| Formula | Symmetry | measured | Functional | Spin polarisation near the Fermi level [%] | Maximum site-projected spin moment [Bohr magnetons] |
|---|---|---|---|---|---|
| V4GaS8 | F-43m | V4GaS8 (R3m): ordered moment 0.3 μB (for V, the larger of two sites' moments, at 1.5 K, by neutron diffraction, on a powder) | DFT-PBE | -28.37 | 1.168 |